We ran r2SCAN+D3(BJ) on Hf3Br2Cl4 (P3m1) (-0.75% biaxial strain in the (0001) plane) and found that its computed band gap E_g is 0.72 eV.
When C₁₃H₁₁Br₂N₂Sb (Cm) (+0.8% isotropic strain within the (001) plane) is calculated with BEEF-vdW, the computed band gap E_g is 2.00 eV.
When InSe (I4/mmm) (-3% biaxial strain in the (110) plane) is calculated with DFT (r2SCAN), the computed band gap E_g is 0.00 eV. When unstrained InSe (R3m) is measured, the band gap is 1.35 eV (at an unstated temperature, from exciton peaks in transmission).
When BaCuO₂ (barium cuprate) (Cmmm) (under uniaxial strain of +1.6% in the [010] direction) is calculated with HSE12s, the computed band gap E_g is 0.00 eV.
When Li5HF4 (R-3m) is calculated with hybrid DFT (HSE06), the computed band gap E_g is 6.54 eV.
When scheelite-type strontium tungstate (+3% uniaxial deformation along [110], cell otherwise fixed) is calculated with DD-RSH-CAM, the computed band gap E_g is 7.79 eV.
We ran HSEsol on FeCo₂Ni₂ intermetallic (R3m) (-1.5% isotropic strain within the (0001) plane) and found that its computed band gap E_g is 0.00 eV.
When BeTl2PbTe4 (Fmm2) (on the lattice of BeTl2GeTe4) is calculated with hybrid DFT (HSE06), the computed band gap E_g is 0.00 eV.
We ran DFT (r2SCAN) on hexagonal zirconium monoxide and found that its computed band gap E_g is 0.00 eV.
When Kr (krypton) (P6₃/mmc) is calculated with HSEsol, the computed band gap E_g is 8.60 eV. When Kr (solid, Fm-3m) is measured, the band gap is 11.62 eV (4.2 K, exciton absorption series limit).
We ran DFT-PBEsol on 2H-CuScO₂ (under uniaxial strain of +1.5% in the [0001] direction) and found that its computed band gap E_g is 2.30 eV. Measurements on unstrained CuScO2 (phase not stated) find an optical gap of 3.3 eV.
We ran r2SCAN+D3(BJ) on C₁₈H₄F₄N₄O₄ (P1̄) and found that its computed band gap E_g is 1.76 eV.
When TiMnPtTl intermetallic (F4̄3m) is calculated with DFT (r2SCAN) (remark: doubtful), the computed band gap E_g is 0.00 eV.
We ran LDA+SOC on Ca3Mg2Au2P4 (P-3m1) and found that its computed band gap E_g is 0.00 eV.
We ran HSE06+D3(BJ) on C₆Al₂Cl₁₀N₂S₄ (P1̄) (at 2 gigapascals) and found that its computed band gap E_g is 1.53 eV.
We ran hybrid DFT (HSE06) on AlCrRh₄Ga₂ intermetallic (P4/mmm) and found that its computed band gap E_g is 0.00 eV.
We ran DFT-PBEsol on Ge₂ZnS₂Te (P3̄m1) and found that its computed band gap E_g is 0.00 eV.
We ran TPSSh on 2H-barium nickelate (under biaxial strain of +2% in the (112̄0) plane, other dimensions fixed) and found that its computed band gap E_g is 2.55 eV.
We ran DFT-PBEsol on HgK₂SiTe₄ (I4̄2m) (under uniaxial strain of +0.75% in the [001] direction) and found that its computed band gap E_g is 0.67 eV.
When Fe3Ru4Si (I4/mmm) is calculated with hybrid DFT (HSE06), the computed band gap E_g is 0.00 eV.
We ran r2SCAN+rVV10 on C₂H₁₂F₆N₆Ti (C2/m) (under biaxial strain of +2.4% in the (001) plane, other dimensions fixed) and found that its computed band gap E_g is 3.42 eV.
When hexagonal germanium dioxide (under uniaxial strain of +0.75% in the [11̄00] direction) is calculated with DFT (r2SCAN), the computed band gap E_g is 4.09 eV. Measurements on unstrained GeO2 (hexagonal, quartz type, P3121) find a band gap of 6.6 eV.
We ran PBEsol+D3(BJ) on Al₂Rb₂Se₃S (P1) (at 4 gigapascals) and found that its computed band gap E_g is 3.15 eV.
We ran hybrid DFT (HSE06) on hexagonal zinc telluride (P6₃mc) (under biaxial strain of -2.4% in the (101̄0) plane, other dimensions fixed) and found that its computed band gap E_g is 2.33 eV. In the lab, ZnTe (P63mc) shows a band gap of 2.3 eV (nanostructure, micro-photoluminescence of single nanowires at room temperature).
When the strontium calcium oxide SrCaO₂ (P3̄m1) is calculated with DSH, the computed band gap E_g is 6.26 eV.
When Cu₂SiSe₄ (I4̄2m) (+2.4% isotropic strain within the (110) plane) is calculated with PBEsol+DMFT, the computed band gap E_g is 0.00 eV.
When CuInSn intermetallic (P4mm) (at 1 gigapascals) is calculated with SCAN, the computed band gap E_g is 0.00 eV.
We ran DFT-PBEsol on the cesium copper bromide CsCuBr₂ (P4/nmm) and found that its computed band gap E_g is 1.11 eV.
We ran DFT (LDA) on Sn₂H₂Cl₄ (P2₁/c) (remark: doubtful: it relaxed to a cell whose proportions differ from the given one's by over 8%) and found that its computed band gap E_g is 2.64 eV.
We ran hybrid DFT (HSE06) on the barium ruthenium niobium oxide Ba₂RuNbO₆ (P4/mmm) (ordered P4/mmm structure with 67% unlike-atom pairs) (remark: doubtful: the k-mesh, or the interpolation on it, may be too coarse) and found that its computed band gap E_g is 0.00 eV.
When FeCu₄Si₂S₇ (C2) is calculated with evGW@r2SCAN (remark: not the ground state), the computed band gap E_g is 2.16 eV.
We ran hybrid DFT (HSE06) on MnPd2Ag (P4/mmm) (at 16 GPa) and found that its computed band gap E_g is 0.00 eV.